Simulation summary

Compound  Space group  System  Functional  Remark  Result  observed
InGa3P2Sb2  Pm  -  HSE06 hybrid DFT  -  bulk elastic modulus 62 GPa  -
MnIn  P6/mmm  -  optB88-vdW+SOC  -  net spin moment 1.49 μ_B/atom  -
BaSr  Pmmn  -  DFT (PBEsol)  doubtful  electron-phonon coupling strength λ 0.391; conduction-electron mean free path at room temperature 3.913 nm  -
MgHf<sub>3</sub>N<sub>4</sub>  Pm-3m  -  DFT (PBEsol)  -  ΔH<sub>f</sub> -1.86 eV atom⁻¹  -
MoAu3  P63/mmc  -  HSE06 hybrid DFT  -  computed E<sub>gap</sub> 0.00 eV  -
chalcopyrite silver indium disulfide  -  -  r2SCAN meta-GGA  -  ω<sub>max</sub>(Γ) of the simulation cell 323.9 cm⁻¹  -
CaSn<sub>2</sub>Te<sub>3</sub>  P-3m1  -  DFT (PBEsol)  -  ΔH<sub>f</sub> -0.71 eV atom⁻¹  -
Sr<sub>3</sub>La<sub>4</sub>O<sub>9</sub>  R32  -  DFT (PBEsol)  -  CBM effective mass 0.50 m_0  -
CaSn<sub>2</sub>Se<sub>3</sub>  Immm  +0.75% shear strain between [001] and [010]  PET-OMat-S+D3(BJ) (machine-learned potential)  -  strain energy E<sub>s</sub> 0.060 meV per atom; shear stress component 0.104 GPa  -
FrRb3Br4  Cmmm  -  HSE06 hybrid DFT  -  ΔH<sub>f</sub> -1.91 eV atom⁻¹  -
MgCdZnO<sub>3</sub>  P3m1  -  DFT (PBEsol)  -  stiffness matrix element C33 221.6 GPa; stiffness matrix element C44 20.28 GPa; isotropic Poisson ratio (VRH) 0.389; longitudinal wave speed c<sub>L</sub> in a polycrystal 5.483 km s⁻¹; transverse acoustic velocity v<sub>T</sub> in polycrystalline form 2.337 km s⁻¹; θ<sub>D</sub> from the mean sound velocity 332.6 K  -
MgNiSi  P4/nmm  -  PET-OMAD-S (machine-learned potential)  without LO-TO splitting  highest optical phonon frequency at Γ 349 cm⁻¹  -
Sr<sub>2</sub>Au<sub>2</sub>Zn<sub>3</sub>Si<sub>3</sub>  C2  -  optPBE-vdW  -  volume 20.8 Å³ per atom  -
Cd<sub>4</sub>Zn<sub>3</sub>S<sub>6</sub>Se  R3m  at 2 GPa  HSE06 hybrid DFT  -  computed smallest valence-to-conduction band gap at the same k-point 1.787 eV  -
MgCd<sub>2</sub>Se<sub>3</sub>  P-3m1  -  HSE06 hybrid DFT  -  computed smallest valence-to-conduction band gap at the same k-point 1.682 eV  -
BiSb<sub>3</sub>SeTe<sub>5</sub>  R3m  -  rVV10  -  volume 33.6 Å³ per atom  -
RbBa<sub>2</sub>TaO<sub>5</sub>  Immm  +1.6% biaxial strain in the (010) plane  r2SCANh  -  computed smallest valence-to-conduction band gap at the same k-point 4.427 eV  -
SrMgAg<sub>2</sub>In<sub>2</sub>  P-3m1  -  DFT-LDA  -  ΔH<sub>f</sub> -0.32 eV atom⁻¹  -
Cd<sub>2</sub>Hg<sub>2</sub>Se<sub>3</sub>S  C2  -  r2SCAN meta-GGA  -  mean interatomic distance between selenium and its 4 nearest neighbouring atoms 2.663 Å; mean interatomic distance between sulfur and its 4 nearest neighbouring atoms 2.566 Å  -
Pt3Se4TeS  Cm  -  rVV10  -  ΔH<sub>f</sub> -0.36 eV atom⁻¹  -
FeMg<sub>2</sub>  Cmcm  -  PBEsol+DMFT  -  largest local d moment surviving at long times in the paramagnet 2.263 μB; instantaneous d-shell moment (maximum over sites) 2.525 μB  -
barium nickel trioxide  P6<sub>3</sub>mc  +1% biaxial strain in the (0001) plane  HSE06 hybrid DFT  -  computed E<sub>gap</sub> 3.17 eV  -
CsCdHgGaSe<sub>4</sub>  C2  -  DFT (PBEsol)  -  hole conductivity effective mass (directional harmonic mean) 1.002 m_0; ω<sub>max</sub>(Γ) of the simulation cell 251.6 cm⁻¹  -
Pb3CdS2Se2  R3m  -  PET-OMAD-S (machine-learned potential)  -  Hill shear modulus 19.92 GPa; modulus of elasticity (Hill average) 53.37 GPa; stiffness matrix element C11 76.19 GPa; stiffness matrix element C12 40.68 GPa; stiffness matrix element C13 47.02 GPa; stiffness matrix element C33 77.54 GPa  -
ZnInAlS4  I-4  -  r2SCAN meta-GGA  -  frequency of the lowest Γ-point optical mode (negative values denote imaginary frequencies) 91.07 cm⁻¹; average ε<sub>∞</sub> 5.101; orientationally averaged refractive index in the long-wavelength limit 2.259; birefringence (n<sub>e</sub> − n<sub>o</sub>) -0.013  -
SrCuO2  Cmcm  +3.6% shear strain between [010] and [001]  HSE06 hybrid DFT  -  computed E<sub>gap</sub> 0.00 eV  SrCuO2 (Cmcm): optical gap = 1.42 eV (roughly, for light polarised along the Cu–O chains, at 300 K, by optical absorption and photoreflectance, on a single crystal)
CaY<sub>3</sub>Pt<sub>4</sub>Zn<sub>2</sub>  C2  -  r2SCAN+SOC  doubtful: it includes the strain energy of another functional's geometry  ΔH<sub>f</sub> -1.07 eV atom⁻¹  -
LiVTe<sub>2</sub>  P6<sub>3</sub>/mmc  +2% biaxial strain in the (0001) plane  MS2  -  strain energy E<sub>s</sub> 5.729 meV per atom; mean biaxial stress (tension positive) 2.224 GPa  -
BaSiS3  C2/m  -  DFT (PBEsol)  -  frequency of the lowest Γ-point optical mode (negative values denote imaginary frequencies) 56.10 cm⁻¹; average ε<sub>∞</sub> 5.320; orientationally averaged refractive index in the long-wavelength limit 2.307  -
HfCu<sub>2</sub>Zn  Fm-3m  -  PET-OMAD-S (machine-learned potential)  -  volume 14.1 Å³ per atom  -
Rb4MgP2  R-3m  -  DFT (PBEsol)  -  CBM effective mass 0.21 m_0  -
InAlPAs  Pmm2  +1.5% uniaxial strain along [001]  r2SCAN+D3(BJ)  -  strain energy E<sub>s</sub> 1.146 meV per atom; uniaxial tensile stress (negative in compression) 1.044 GPa  -